hexagonal SrPdO3 (space group No. 182) by HSE06 hybrid DFT -> theoretical band gap 3.5 eV
monoclinic Li2TlInI4 (space group No. 10) by DFT-LDA -> theoretical band gap 1.6 eV
YAlO3 (space group P63cm) by HSE06 hybrid DFT -> theoretical band gap 5.7 eV
Mg2RhAl2In (space group C2/m) by DFT (PBEsol) -> theoretical band gap 0.0 eV
trigonal ordered Cd0.75Zn0.25Se (space group No. 156), lattice fixed to that of Cd3ZnS4 by evGW0@r2SCAN -> theoretical band gap 2.1 eV
Bi3S3O2 (space group I4/mmm), -3% uniaxial strain along [100] by HISS -> theoretical band gap 0.7 eV
tetragonal CaLa2PtN (space group No. 123) by revTPSS -> theoretical band gap 0.0 eV
monoclinic Mg2C3 (space group No. 12) by HSE06 hybrid DFT -> theoretical band gap 2.4 eV
triclinic CdHgC4N4Se3S (space group No. 1) by DFT (PBEsol) -> theoretical band gap 2.4 eV
MoBr6 (space group R-3), at 4 GPa by HSE06 hybrid DFT -> theoretical band gap 0.4 eV
Hg2Zn3S3Se2 (space group R3m) by HSE06 hybrid DFT -> theoretical band gap 1.0 eV
rhombohedral LiNbSe3 (space group No. 161) by HSE06 hybrid DFT -> theoretical band gap 1.2 eV
trigonal CaMg2S3 (space group No. 164) by DFT (PBEsol) -> theoretical band gap 2.6 eV
orthorhombic ordered TiSi0.5Ge1.5 (space group No. 38), lattice fixed to that of Mo2SiGe3 by SCAN -> theoretical band gap 0.0 eV
rhombohedral Ga2NAs (space group No. 160), at 3 GPa by HISS -> theoretical band gap 0.0 eV
trigonal CdAgCl3 (space group No. 162) by evGW0@r2SCAN -> theoretical band gap 4.5 eV
hexagonal ordered W0.5Mo0.5S2 (space group No. 187) by r2SCAN0 -> theoretical band gap 2.1 eV; vs experiment: W0.5Mo0.5S2 (alloy, P63/mmc): band gap 1.4 eV (photoluminescence at ambient conditions)
tetragonal Cs2MgPbSe4 (space group No. 121) by HSE06 hybrid DFT -> theoretical band gap 2.1 eV
orthorhombic Cu2HgSnS2Te2 (space group No. 42) by HSE06 hybrid DFT (remark: doubtful) -> theoretical band gap 0.4 eV
monoclinic MgV2O6 (space group No. 12), at 4 GPa by HSE06 hybrid DFT -> theoretical band gap 3.9 eV
tetragonal Ag2GaAlO4 (space group No. 82) by TPSS -> theoretical band gap 0.4 eV
trigonal NaInSe2 (space group No. 164), biaxially strained by -1% in the (0001) plane by DFT-LDA -> theoretical band gap 1.1 eV
tetragonal MgAg2SiTe4 (space group No. 121) by B1WC -> theoretical band gap 1.4 eV
trigonal CsScCdI6 (space group No. 149) by evGW0@r2SCAN -> theoretical band gap 4.8 eV